Calculations on the orthorhombic CaMgF4 (010) surface in Cmmm (slab thickness = 3.6 Å) with DFT-PBE yield an EA of 3.0 eV. With optB88-vdW, we obtain for the rhombohedral ordered PbS0.5Se0.5 (11-20) surface in R-3m (slab thickness = 8.6 Å) an ionisation energy of 4.8 eV. With PBEsol+D3(BJ), we obtain for a sheet of Sb2SeTe2 in R3m (1 layer) (remark: doubtful) an ionisation energy of 5.0 eV. With DFT-PBEsol, we obtain for the tetragonal silver indium diselenide (100) surface in P4/nmm (slab thickness = 7.9 Å) a nearest-neighbor distance averaged over all atoms of 2.561 Å, a slab thickness d between the centres of the outermost atoms of 9.084 Å and a shortest interatomic distance of 2.501 Å. Calculations on Fe2CoNi in P4/mmm with PET-OMat-S (machine-learned potential) yield a C44 of 96.17 GPa and a VRH Poisson's ratio of 0.333. With WC, we obtain for Ge substituting for Ga (site 3 of 5) in Ga5AlAs4Sb2 in P1 (1 in 10) (remark: doubtful: it includes the strain energy of another functional's geometry) an energy of substitution of 0.8 eV. With PBE+D2, we obtain for the (311) surface of Pd in Fm-3m (10.5 Å film) a mean density of states in a window of roughly ±0.2 eV centred on EF of 2.093 states/eV per atom. With vdW-DF-cx, we obtain for the hexagonal RuPt (11-20) surface in P-6m2 (slab thickness = 5.5 Å) a work function of 5.1 eV. Measurements on bulk CdCl2 (R-3m) find a band gap of 6.4 eV (single crystal, near-normal-incidence reflectance). With LDA (VWN), we obtain for a two-dimensional (2D) nanosheet of rhombohedral cadmium(II) chloride in R-3m (1 monolayer) a calculated direct band gap of 3.685 eV. Calculations on orthorhombic CoPt in Pmma with DFT-PBEsol yield a VRH Poisson's ratio of 0.335, a longitudinal sound velocity vl (polycrystalline) of 4.744 km s⁻¹, a polycrystalline shear wave velocity of 2.361 km s⁻¹ and a Debye temperature from elastic constants of 335.5 K. With HSE06@PBE, we obtain for the monoclinic InAlO3 (010) surface in Cc (slab thickness = 9.2 Å) an EA of 4.3 eV. With HSE06@PBE, we obtain for rhombohedral Na2TaNbO6 in R3 a calculated largest eigenvalue gap in the neighborhood of the Fermi level of 6.224 eV and a calculated E_LUMO − E_HOMO of 6.224 eV. With HSE03, we obtain for tetragonal B4As2BiSb in P-42m a calculated Eg of 1.0 eV. Calculations on a two-dimensional (2D) nanosheet of triclinic Sn3Se2S4 in P-1 (2 monolayers) with PBE+D3(BJ) yield a calculated Eg of 1.2 eV. With DFT (LDA), we obtain for the (11-20) surface of Hg2SeTe in P3m1 (8.8 Å film) an E_surf of 0.2 J/m². Calculations on a lithium-for-germanium substitution (Li(Ge)) in rhombohedral GeBi2Se4 in R3m (1 in every 4 substituted) with rev-vdW-DF2 (remark: doubtful) yield an energy of substitution of -1.1 eV.